DFT results

- 2H-WS2 (space group P6_3/mmc), neutral native S interstitial, 24-atom cell: r2SCAN meta-GGA (remark: doubtful: the cells may differ in a second way, such as a distortion that only some of them made, so their differences needn't come from the stated change) calculated largest gap near EF 0.913 eV, calculated HOMO-LUMO gap 0.913 eV [lab value: undoped WS2 (P63/mmc): band gap 1.49 eV (scanning tunnelling spectroscopy)]
- cubic BAs (space group F-43m), Au at the B position, 1 in 27: HSE06 hybrid DFT (remark: doubtful: the moment doesn't fit the electron count, so bands are partly filled on this k-mesh) calculated largest gap near EF 0.614 eV, calculated HOMO-LUMO gap 0.000 eV, net spin magnetic moment per cell 0.750 Bohr magnetons, largest atomic spin magnetic moment 0.123 Bohr magnetons [lab value: undoped BAs (zincblende, F-43m): band gap 1.82 eV]
- ZrHfGe2O8 (space group Pm), neutral O vacancy (site 6 of 8), 24-atom cell: PBEsol0 calculated largest gap near EF 3.718 eV, calculated HOMO-LUMO gap 3.718 eV
- Cu3P2O8 (space group R3), neutral H in an interstitial position, 26-atom cell: GGA-PBEsol (remark: not the ground state) calculated largest gap near EF 2.108 eV, calculated HOMO-LUMO gap 0.000 eV